DFT results

- magnesium tetraboride (MgB4) in Pnma, #62: r2SCAN meta-GGA εs 22.0
- barium lead zirconium oxide (Ba2PbZrO6) in R-3, #148: r2SCAN meta-GGA εs 30.9
- KVOF4 in Pna21, #33: r2SCAN meta-GGA εs 5.9
- NbO2(OCN) in Pc, #7: r2SCAN meta-GGA εs 20.0
- copper indium tin sulfide (Cu3In7Sn2S16) in Pmm2, #25: r2SCAN meta-GGA εs 14.0
- cuprous aluminum tetrachloride (CuAlCl4) in I-4, #82: r2SCAN meta-GGA εs 4.3
- iridium(III) bromide (IrBr3) in C2/m, #12: r²SCAN+rVV10 εs 5.9
- α-sodium alanate: HSE06 hybrid DFT εs 9.0
- lithium thorium phosphide (Li2ThP2) in P-3m1, #164: HSE06+D3 εs 19.2
- Sn3SeS2 in Ama2, #40: r2SCAN meta-GGA εs 34.0
- spinel zinc gallate: r2SCAN meta-GGA εs 10.5 [observed: static permittivity 11.3 (single crystal, capacitance)]
- ZnAl2SiP4 in Pmn21: r²SCAN+rVV10 εs 10.3
- sodium calcium vanadium oxide (NaCaVO4) in Cmcm, #63: DFT (PBEsol) εs 13.2 [observed: static permittivity 9.9 (polycrystal, 94.6% dense, Hakki-Coleman resonator)]
- indium aluminum oxide (InAlO3) in R3m, #160: r2SCAN meta-GGA εs 9.8
- hafnium disulfide (HfS2) in P42/mnm, #136: r²SCAN+rVV10 εs 45.1 [observed: HfS2 (CdI2 type, P-3m1): static permittivity 20.5 (in the basal plane, 298 K, infrared reflectance)]
- RbTaOCl4 in C2: r²SCAN+rVV10 εs 7.4
- sodium lithium fluoride (Na2LiF3) in C2/m, #12: r2SCAN meta-GGA εs 8.4
- cubic distrontium silicide: HSE06 hybrid DFT εs 15.7
- indium(I) chloride (InCl) in P63mc, #186: r2SCAN meta-GGA εs 10.4
- intermetallic Cs2CdSn4 in Imm2, #44: r²SCAN+rVV10 εs 10.4
- SrTh2N2F4 in I4/mmm: r²SCAN+rVV10 εs 14.4
- potassium sodium aluminum telluride (KNaAl2Te4) in I422, #97: r²SCAN+rVV10 εs 15.8
- sodium lutetium tungsten oxide (Na5LuW4O16) in I41/a, #88: r2SCAN meta-GGA εs 7.4
- Pb(SCN)Cl in P-1, #2: r2SCAN meta-GGA εs 18.8
- ScAlCO in P63mc, #186: r2SCAN meta-GGA εs 19.2
- potassium thallium bismuth chloride (KTl2BiCl6) in R-3, #148: r²SCAN+rVV10 εs 12.0
- B-tantalum pentoxide in C2/c, #15: r2SCAN meta-GGA εs 32.1 [observed: Ta2O5 (phase not stated): static permittivity 25 (298 K, approximate)]
- rubidium tetrafluoroborate (RbBF4) in I41/amd, #141: r2SCAN meta-GGA εs 4.6
- ilmenite cadmium titanate: r2SCAN meta-GGA εs 20.6 [observed: static permittivity 20 (powder, along c, infrared reflectance)]
- Cs2TeS2 in Cmc21, #36: r²SCAN+rVV10 εs 8.1
- Be2GeF6 in C2: r²SCAN+rVV10 εs 6.5
- TlScS2 in P63/mmc: r2SCAN meta-GGA εs 27.9